Calculated properties

Compound; Symmetry; System; Theory; Remark; Volume [Å³ per atom]; expt.
AuNiPdZn; P42/mmc; -; DFT-PBE; doubtful: the cells may differ in a second way, such as a distortion that only some of them made, so their differences needn't come from the stated change; 14.4; -
CdHgZn2Te4; I-4; +2.25% uniaxial strain along [110]; PET-OMat-S (machine-learned potential); -; 33.2; -
LiAgSe; P4/nmm; -; MACE-MPA-0 (machine-learned potential); -; 18.5; -
CaZrPd2Pb; Cmmm; at 2 GPa; PET-OMAD-S (machine-learned potential); -; 20.2; -
Cu3MnN; P4/mmm; -; SevenNet-l3i5 (machine-learned potential); not the ground state; 11.4; -
InP6Sc2Y3; P3m1; -; PET-OMAD-S (machine-learned potential); -; 20.5; -
C2TaW3; P63/mmc; at p = 8 GPa; CHGNet 0.3.0 (machine-learned potential); -; 12.5; -
MnFe4; I4/mmm; +1% biaxial strain in the (001) plane; DFT-PBE; doubtful; 11.5; -
Si13Sn; R3; -; PET-OMAD-S (machine-learned potential); -; 20.8; -
PdSi4Ti2Zr; Pmmm; -; DFT (LDA); -; 14.6; -
NiRu; R-3m; +1.6% (0001) biaxial strain; DFT-PBE; -; 12.8; -
hexagonal Gd2O3; P-3m1; uniaxial strain ∥ [1-100]: -1.5%; SevenNet-0 (machine-learned potential); -; 14.4; unstrained Gd2O3 (Ia-3): volume 15.70 Å³/atom (diffraction)